DFT results

Calculations on YSc2S3 (P63/mmc, hexagonal) with anisotropic Eliashberg theory in PBEsol yield an anisotropic Eliashberg Tc of 1.6 K.

With a learned potential, Reuss's bound at 300 K, on a structure that the potential relaxed and DFT didn't, we obtain for Ir3ZnGa2 (P4/mmm, tetragonal) a MLIP-predicted bulk modulus (Reuss average) at room temperature of 228.2 GPa.

With DFT-LDA, we obtain for LiUCl6 (R-3, rhombohedral) an inverse absorption coefficient α⁻¹ at 30.4 nm from time-dependent density functional theory of 73.8 nm, an inverse absorption coefficient α⁻¹ at 58.4 nm from time-dependent density functional theory of 10.0 nm, a TD-DFT reflectivity R at λ = 30.4 nm of 0.41 %, a TD-DFT reflectivity R at λ = 58.4 nm of 9.2 % and an absorption length ratio L_abs(30.4 nm)/L_abs(58.4 nm) of 7.4.

Calculations on BaCuScTe3 (Cmcm, orthorhombic) with HSE06+D3 yield a calculated minimum vertical gap between the valence and conduction bands of 1.18 eV, a mass density of 6.35 g/cm³ and an E_hull (compound itself excluded from the hull) of -32 meV/atom.

Calculations on Tl2SiSe3 (P-1, triclinic) with r2SCAN+rVV10 yield a calculated band-gap energy of 1.73 eV. When Tl2SiSe3 (phase not stated) is measured, the band gap is 2.1 eV.

With r2SCAN, from the Fermi surface, we obtain for Zr5NiSb9 (P4/n) a ⟨ωp⟩ of 2.79 eV.

Calculations on Cs2Au3 (Immm, orthorhombic) with r2SCAN+rVV10 yield a magnetization M of 0.00 μ_B/atom.

With r2SCAN meta-GGA, we obtain for ZrRhSi (P-62m) a formation enthalpy of -1.12 eV/atom.

Calculations on CsLaGeTe4 (P21, monoclinic) with r2SCAN meta-GGA yield a mass density of 5.00 g/cm³, an E_hull (compound itself excluded from the hull) of -14 meV/atom and a cohesion energy of 3.59 eV/atom.

With HSE06 hybrid DFT, we obtain for Rb2BaTa2O7 (I4/mmm, tetragonal) a calculated minimum vertical gap between the valence and conduction bands of 3.94 eV and a calculated SOC-corrected band gap of 3.58 eV.

With r2SCAN meta-GGA, we obtain for Sc3P2 (Pnma, orthorhombic) a volume of 18.9 Å3/atom.

With r2SCAN meta-GGA, we obtain for ordered BSe0.5S0.5 (R-3m, rhombohedral) a mass density of 3.49 g/cm³ and a cohesion energy of 4.78 eV/atom.

With r2SCAN+rVV10, we obtain for LiBeBr3 (C2221, orthorhombic) a mass density of 3.40 g/cm³, an E_hull (compound itself excluded from the hull) of 17 meV/atom and a cohesion energy of 3.36 eV/atom.

Calculations on NaCaBiSe3 (Cm, monoclinic) with an optimally tuned hybrid (PBE-based) yield a tuned short-range exact-exchange mixing parameter of 31.1 % and a spread of the Wannier function used for tuning of 2.41 Å².

With a learned potential, on a structure that the potential relaxed and DFT didn't, we obtain for CaPt3As (P4/nmm, tetragonal) a volume after relaxation with a machine-learning interatomic potential instead of DFT of 18.07 Å3/atom, a ΔEf with both energy and relaxation from an ML potential instead of DFT of -0.686 eV/atom and a MLIP energy above competing phases (MLIP-relaxed structure, no DFT relaxation) of 25 meV/atom.

Calculations on LiRaCl3 (R-3c, rhombohedral) with DFT (PBEsol) yield a volume of 23.4 Å3/atom.

With r2SCAN+rVV10, we obtain for Na2TlAs5S9 (P1, triclinic) a volume of 24.6 Å3/atom.

With DFT (PBEsol), we obtain for TlInPb2 (R-3m, rhombohedral) a smallest principal value of the phonon-limited resistivity tensor at room temperature of 17.42 μΩ cm, a ratio of the resistivity along the least conductive direction to that along the most conductive of 1.08, a Ziman resistivity ρe-ph at T = 77 K of 4.29 μΩ cm, a phonon-limited temperature coefficient of resistivity α (300 K) of 0.34 % per K, a Drude scattering time τ at room temperature of 5.0 fs and a DFT-PBEsol intraband plasma frequency of 7.43 eV.

Calculations on PtZnAs (F-43m, cubic) with r2SCAN meta-GGA yield a width of the hyperbolic energy window of 0.00 eV, a C* of 4, a perceptual lightness L* of 72, a CIELAB a* of 4, a b* (yellowness/blueness) of 1 and a minimum ħω_p over polarizations of 6.25 eV.

With HSE06 hybrid DFT, we obtain for Hg(NH2)Cl (Pmma) a calculated minimum vertical gap between the valence and conduction bands of 3.95 eV.

Calculations on Li4SrN2 (I41/amd, tetragonal) with r2SCAN+rVV10 yield a volume of 13.7 Å3/atom.

With GW (G0W0@r2SCAN), we obtain for KB5C (Pm, monoclinic) a calculated band-gap energy of 2.28 eV.

With r2SCAN meta-GGA, we obtain for NaLaTa2O7 (I-4m2) a formation enthalpy of -3.18 eV/atom.

With r2SCAN meta-GGA, we obtain for Sr2SiS4 (P21, monoclinic) a volume of 24.8 Å3/atom.

With r2SCAN meta-GGA, we obtain for AuSiSb (R3m, rhombohedral) a mass density of 6.84 g/cm³, an E_hull (compound itself excluded from the hull) of 134 meV/atom and a cohesion energy of 3.44 eV/atom.

Calculations on Ca2SnGeO6 (Fm-3m, cubic) with r2SCAN meta-GGA yield a calculated minimum vertical gap between the valence and conduction bands of 2.27 eV.

With r2SCAN meta-GGA, we obtain for LuSI (R-3m) an effective hole mass mh* along the direction of largest mass of 1.24 m₀, a valence-band DOS effective mass of 0.88 m₀, a VB1–VB2 splitting at the VBM of 0.62 eV and a smallest energy separation to the next band among states near the valence band maximum of 0.56 eV.

With r2SCAN meta-GGA, we obtain for IrSi2As3 (P21/m, monoclinic) a formation enthalpy of -0.20 eV/atom.

With r2SCAN meta-GGA, we obtain for Ca2PtO4 (Cmmm, orthorhombic) a formation enthalpy of -2.21 eV/atom.

Calculations on WO2I2 (I4/mmm, tetragonal) with HSE06 with spin-orbit coupling yield a calculated band-gap energy of 0.00 eV.

Calculations on ZrBr (R-3m, rhombohedral) with vdW-DF3-opt2 yield a volume of 24.7 Å3/atom. In the lab, ZrBr (R-3m) shows a volume of 24.86 Å³/atom (diffraction).

With r2SCAN meta-GGA, we obtain for Li2Mg2AuCd5 (R-3m, rhombohedral) a volume of 19.1 Å3/atom.